First-principles data

Task: estimate the HSE06 result for VMoO5 in P4/n, no. 85.
Answer: calculated band gap 2.43 eV
In the lab, it shows an optical gap of 0.9 eV (direct allowed plot, lower of two edges, photoacoustic spectroscopy).

Q: What does revPBE give for the (001) surface of Li4RhH4 in I4/m (8.0 Å film)?
A: The calculated band gap is 0.00 eV.

Q: What does PBEsol give for a (110) slab of Pd (5.5 Å film)?
A: The calculated band gap is 0.00 eV.
Experimentally, bulk Pd (Fm-3m) has a band gap of 0 eV (a metal, no gap).

Task: estimate the PBEsol result for the (010) surface of ZrSiC2 in Pmc21 (12.5 Å film).
Answer: calculated band gap 0.00 eV

Q: What does HSE06 give for a nanosheet of 4H-SnSe2 (1 layer)?
A: The calculated band gap is 1.42 eV.
Measurements on bulk SnSe2 (CdI2 type, P-3m1) find a band gap of 0.97 eV (single crystal, 300 K, indirect, forbidden transitions, optical absorption edge).

Q: What does WC give for a (010) slab of NiCu2 in Immm, no. 71 (8.8 Å film)?
A: The calculated band gap is 0.00 eV.

Q: What does PBE give for a (11-20) slab of InGa2As3 in P3m1, no. 156 (4.2 Å film)?
A: The calculated band gap is 1.53 eV.

Task: estimate the PBEsol result for the (100) surface of LaSi2NbO8 in I-4m2 (10.3 Å film).
Answer: calculated band gap 2.50 eV

Q: What does PBEsol give for the (100) surface of Re2SiGe in P21 (14.6 Å film)?
A: The calculated band gap is 0.00 eV.

Task: estimate the HSE06 result for a (001) slab of KCl (about 12 Å thick).
Answer: calculated band gap 6.24 eV

Task: estimate the PBE result for Na2PdC2 in P-3m1, no. 164.
Answer: calculated band gap 0.85 eV
Measurements on it find a smallest direct gap of 2.09 eV (powder, diffuse reflectance).

Task: estimate the PBEsol result for Al2SnSiO7 in Cm.
Answer: calculated band gap 2.78 eV

Task: estimate the WC result for the (11-20) surface of B3PAsSb in P3m1 (5.1 Å film).
Answer: calculated band gap 0.00 eV

Task: estimate the HSE06 result for ordered Hg0.75Zn0.25S0.75Se0.25 in Pm, no. 6.
Answer: calculated band gap 0.87 eV

Task: estimate the r²SCAN+rVV10 result for WSSe in P-6m2, no. 187.
Answer: calculated band gap 0.84 eV
Experiment gives WSSe (P3m1) an optical gap of 1.84 eV (film, 1 layer, photoluminescence band centre).

Q: What does PBEsol0 give for Zr3GeO8 in I-42m, no. 121?
A: The calculated band gap is 6.42 eV.

Q: What does HSE06@PBE give for a (10-10) slab of ZnO (about 14 Å thick, with Cd for the outermost Zn)?
A: The calculated band gap is 2.02 eV.

Task: estimate the r2SCAN result for Sc2AlIn3N6 in Cm, no. 8.
Answer: calculated band gap 1.59 eV

Task: estimate the PBE result for InGaAlN3 in Cm.
Answer: calculated band gap 1.35 eV

Task: estimate the PBE result for a (010) slab of ordered In0.25Ga0.25Al0.5P in Cm, no. 8 (7.9 Å film).
Answer: calculated band gap 1.44 eV

Task: estimate the LDA result for a (001) slab of orthorhombic NiSi in Pnma, no. 62 (13.8 Å film).
Answer: calculated band gap 0.00 eV
Experimentally, bulk NiSi (Pnma) has a band gap of 0 eV (a metal, no gap).

Task: estimate the PBE0@PBE result for a (11-20) slab of BaHfS3 in P3m1, no. 156 (4.4 Å film).
Answer: calculated band gap 4.63 eV

Task: estimate the PBE result for a (100) slab of Cr3B4 in Immm, no. 71 (4.4 Å film) (remark: doubtful).
Answer: calculated band gap 0.00 eV
Measurements on bulk Cr3B4 (Immm) find a band gap of 0 eV (metallic, no gap).

Q: What does r2SCAN give for a (0001) slab of SiO2 (about 7 Å thick, with Se for the outermost O)?
A: The calculated band gap is 2.79 eV.